Task: estimate the r2SCAN0 result for V2OF4 [P-1, No. 2].
Answer: calculated widest DOS gap near the Fermi level EF 4.038 eV, calculated HOMO-LUMO gap 4.038 eV and largest on-site spin moment 1.608 Bohr magnetons

Q: What does PBEsol give for an In(Zn) center (site 1 of 3) in Sc2Zn3O6 [R3m, No. 160] (1 in 9)?
A: The calculated widest DOS gap near the Fermi level EF is 1.659 eV and the calculated HOMO-LUMO gap is 0.000 eV.

Task: estimate the LDA result for a Cd(Zn) center in a sheet of zinc molybdate (1 in 6).
Answer: calculated widest DOS gap near the Fermi level EF 2.937 eV and calculated HOMO-LUMO gap 2.937 eV

Q: What does AM05 give for Rb2Pt3S4 [Fmmm, No. 69]?
A: The calculated widest DOS gap near the Fermi level EF is 1.361 eV and the calculated HOMO-LUMO gap is 1.361 eV.

Task: estimate the r2SCAN+D3(BJ) result for N substituting for O (site 4 of 4) in monazite-type CaSeO4 [P21/c] (1 in 16) (remark: doubtful).
Answer: calculated widest DOS gap near the Fermi level EF 2.091 eV

Q: What does HSE06 give for Cd substituting for Cu in AgCu2PS4 [I-42m] (1 in 8)?
A: The calculated widest DOS gap near the Fermi level EF is 2.162 eV and the calculated HOMO-LUMO gap is 0.000 eV.

Q: What does HISS give for a Co(Sn) center in cadmium orthostannate [Pbam, No. 55] (1 in 4)?
A: The calculated widest DOS gap near the Fermi level EF is 2.933 eV, the calculated HOMO-LUMO gap is 2.933 eV, the net spin magnetisation per cell is 1 Bohr magnetons and the largest on-site spin moment is 1.153 Bohr magnetons.

Task: estimate the HSE06 result for a neutral V(Sc) center (site 3 of 5) in YSc5AlN7 [Cm, No. 8] (42-atom cell) (remark: doubtful: the moment doesn't fit the electron count, so bands are partly filled on this k-mesh).
Answer: calculated widest DOS gap near the Fermi level EF 0.709 eV, calculated HOMO-LUMO gap 0.000 eV, net spin magnetisation per cell 2.25 Bohr magnetons and largest on-site spin moment 0.693 Bohr magnetons

Q: What does HSE12s give for CdZn3O4 [Pm, No. 6]?
A: The calculated widest DOS gap near the Fermi level EF is 2.278 eV and the calculated HOMO-LUMO gap is 2.278 eV.
When CdZn3O4 (alloy, P63mc) is measured, the band gap is 2.46 eV (film, near-band-edge luminescence).

Q: What does PBEsol give for an Al(Mg) center in BaMgSiS4 [P21/m, No. 11] (1 in 4)?
A: The calculated widest DOS gap near the Fermi level EF is 1.799 eV and the calculated HOMO-LUMO gap is 0.000 eV.

Task: estimate the r2SCAN result for a neutral O interstitial in MgZn6S6Se [R3m] (42-atom cell).
Answer: calculated widest DOS gap near the Fermi level EF 2.275 eV and calculated HOMO-LUMO gap 2.275 eV

Q: What does DSH give for a neutral As(P) center (site 2 of 3) in Al6P3As2Sb [Cm, No. 8] (72-atom cell)?
A: The calculated widest DOS gap near the Fermi level EF is 1.716 eV and the calculated HOMO-LUMO gap is 1.716 eV.

Q: What does HSE06 give for a neutral V(Mn) center in Rb3MnH5 [I4/mcm, No. 140] (36-atom cell) (remark: not the ground state; doubtful: the cell, or its vacuum, may be too small for this result)?
A: The calculated widest DOS gap near the Fermi level EF is 3.217 eV and the calculated HOMO-LUMO gap is 3.217 eV.

Task: estimate the HSE06 result for a S(Se) center (4-fold site) in sodium tetraselenide [I-42d, No. 122] (1 in 32).
Answer: calculated widest DOS gap near the Fermi level EF 2.120 eV and calculated HOMO-LUMO gap 2.120 eV

Task: estimate the B1WC result for Ga9TeSe5S3 [P31m, No. 157] (middle pair).
Answer: calculated widest DOS gap near the Fermi level EF 1.693 eV and calculated HOMO-LUMO gap 1.693 eV

Task: estimate the DD-r2SCANH result for Sb substituting for Bi (3-fold site) in Bi2AsS2 [C2/m] (12.5% Sb).
Answer: calculated widest DOS gap near the Fermi level EF 0.771 eV and calculated HOMO-LUMO gap 0.771 eV

Q: What does r2SCAN0+SOC give for Ag substituting for Cu in Cu2HgSnTe4 [I-42m] (1 in 8)?
A: The calculated widest DOS gap near the Fermi level EF is 1.000 eV and the calculated HOMO-LUMO gap is 1.000 eV.

Task: estimate the PBEsol result for a neutral V(Al) center in BaSrAl4O8 [P-31m, No. 162] (42-atom cell).
Answer: calculated widest DOS gap near the Fermi level EF 3.605 eV and calculated HOMO-LUMO gap 0.119 eV

Task: estimate the r2SCAN-L result for a Cl(Te) center in skippenite (Bi2Se2Te) (25% Cl).
Answer: calculated widest DOS gap near the Fermi level EF 0.575 eV and calculated HOMO-LUMO gap 0.000 eV
Experiment gives undoped Bi2Se2Te (alloy, R-3m) a band gap of 0.25 eV (ARPES at 10-80 K).

Task: estimate the HSE06 result for a Cu(Mg) center (site 4 of 4) in Mg2SeTe [Cm, No. 8] (1 in 16).
Answer: calculated widest DOS gap near the Fermi level EF 2.108 eV, calculated HOMO-LUMO gap 0.781 eV, net spin magnetisation per cell 1 Bohr magnetons and largest on-site spin moment 0.415 Bohr magnetons

Task: estimate the HSE06 result for CsKCl2F2 [I4mm, No. 107].
Answer: calculated widest DOS gap near the Fermi level EF 4.687 eV and calculated HOMO-LUMO gap 4.687 eV

Task: estimate the LDA result for HfTiSi2O8 [Immm, No. 71].
Answer: calculated widest DOS gap near the Fermi level EF 1.292 eV and calculated HOMO-LUMO gap 1.292 eV

Q: What does HSE06 give for a Ti(In) center in indium monosulfide [Pnnm, No. 58] (25% Ti) (remark: doubtful)?
A: The calculated widest DOS gap near the Fermi level EF is 0.889 eV.
In experiments on undoped InS (orthorhombic, Pnnm), the band gap is 2.07 eV (4.2 K).

Task: estimate the r2SCAN result for a S(O) center (4-fold site) in lutetium tantalate [P2/c, No. 13] (1 in 16).
Answer: calculated widest DOS gap near the Fermi level EF 3.982 eV and calculated HOMO-LUMO gap 3.982 eV

Q: What does HISS give for a neutral V(O) center (next to 1 Al) in MgLuAlO4 [R3m, No. 160] (28-atom cell) (remark: doubtful)?
A: The calculated widest DOS gap near the Fermi level EF is 3.251 eV.

Q: What does HSE06 give for beta-iron disilicide?
A: The calculated widest DOS gap near the Fermi level EF is 1.648 eV and the calculated HOMO-LUMO gap is 1.648 eV.
Experiment gives it a band gap of 0.88 eV (thermal gap extrapolated to 0 K, intrinsic resistivity).

Task: estimate the TASK result for Sc2S2Se [Immm, No. 71].
Answer: calculated widest DOS gap near the Fermi level EF 2.162 eV and calculated HOMO-LUMO gap 2.162 eV

Q: What does optB86b-vdW give for a Cd(Hg) center in MgHgSe2 [P21/m, No. 11] (1 in 8)?
A: The calculated widest DOS gap near the Fermi level EF is 0.499 eV and the calculated HOMO-LUMO gap is 0.499 eV.

Q: What does RS-DDH give for a neutral V(Se) center (next to 2 Cd and 2 Zn) in Cd3ZnSSe3 [Amm2, No. 38] (32-atom cell)?
A: The calculated widest DOS gap near the Fermi level EF is 1.856 eV and the calculated HOMO-LUMO gap is 1.856 eV.

Task: estimate the HSE06 result for B1 indium(III) nitride.
Answer: calculated widest DOS gap near the Fermi level EF 0.958 eV and calculated HOMO-LUMO gap 0.958 eV
As measured, InN (phase not stated) has a band gap of 0.7 eV (typical value).

Task: estimate the HSE06 result for a Se(S) center (2-fold site) in CuPS3 [P42/mnm, No. 136] (1 in 24).
Answer: calculated widest DOS gap near the Fermi level EF 2.250 eV and calculated HOMO-LUMO gap 2.250 eV
Experimentally, undoped CuPS3 (P42/mnm) has a band gap of 2.2 eV (298 K, UV-vis diffuse reflectance).

Task: estimate the TM result for a neutral S vacancy (site 5 of 5) in Hf2Sn2S5Se3 [P3m1] (48-atom cell) (remark: doubtful: the moment doesn't fit the electron count, so bands are partly filled on this k-mesh).
Answer: calculated widest DOS gap near the Fermi level EF 0.281 eV and calculated HOMO-LUMO gap 0.000 eV